Calculated properties

Within RPBE, orthorhombic Sc4Sb3Te in Cmmm, no. 65 is found to have a RPBE adsorption energy of H of 0.39 eV, a *OH adsorption energy ΔE from RPBE of -0.97 eV and a RPBE adsorption energy difference ΔE_H − ΔE_OH of 1.36 eV. Within r2SCAN meta-GGA, tetragonal CaMoO4 in I4_1/amd, no. 141 is found to have an atomic volume of 15 Å^3/atom. As measured, CaMoO4 (I41/a) has a volume of 12.99 Å³/atom (298 K, diffraction). akimotoite (MgSiO3) in R-3 was studied in G0W0 from r²SCAN, where its smallest direct bandgap in single-shot GW (G₀W₀) with spin–orbit effects equals 9.81 eV and its calculated Eg,dir − Eg (G0W0+SOC) equals 0.11 eV. Ca2AuN in Cmcm was studied in r2SCAN meta-GGA, where its shear modulus G equals 34 GPa and its Young modulus equals 86 GPa. Pt3Si in Pnma was studied in r2SCAN meta-GGA, where its bulk modulus B equals 221 GPa. Within HSE06 hybrid DFT, tetragonal CsNaSe in P4/nmm, no. 129 is found to have a calculated band-gap energy of 3.1 eV. LiSr8Mn15Sb16 in Cm was studied in r²SCAN+rVV10, where its net magnetic moment μ equals 0.1 μB/atom. A neutral vacancy on the Cu sublattice in sulvanite Cu3NbTe4 in P-43m, no. 215 was studied in r²SCAN+rVV10, where its total magnetic moment difference (cell with one vacancy minus perfect cell) equals 0.00 Bohr magnetons. Al2SbP in I-42d was studied in r2SCAN meta-GGA, where its crystallographic density Dx equals 3.49 g/cm³, its energy relative to competing phases equals 39 meV atom⁻¹ and its cohesive energy (E_coh) equals 3.75 eV atom⁻¹. Within the study of doping limits (r²SCAN+rVV10, against HSE06's band edges), tetragonal ordered ZnSe0.5S0.5 in P-4m2, no. 115 is found to have an EC − EF at the n-type doping limit of 0.05 eV and a lowest Fermi level attainable by p-type doping, referenced to the VBM of -0.45 eV. Within r2SCAN meta-GGA, orthorhombic ordered Sc0.5In0.5N in Pmma, no. 51 is found to have a shear modulus G of 63 GPa and a Young modulus of 167 GPa. Within r²SCAN+rVV10, orthorhombic Gd2Te5 in Cmcm, no. 63 is found to have a layer exfoliation energy of 23.0 meV/Å² and an exfoliation energy without dispersion correction of 5.09 meV/Å². ZrNbCo4 in F-43m was studied in r2SCAN meta-GGA, where its net magnetic moment μ equals 0.9 μB/atom. triclinic MgV5O10 in P1, no. 1 was studied in r²SCAN+U+rVV10, where its ΔHf equals -2.5 eV atom⁻¹. Within r²SCAN+rVV10, La3Ni4Ga2 in C2/m is found to have a bulk modulus B of 89 GPa. The (201) surface plane of α-LiBi was studied in r2SCAN meta-GGA, where its γ_surf equals 0.4 J m⁻².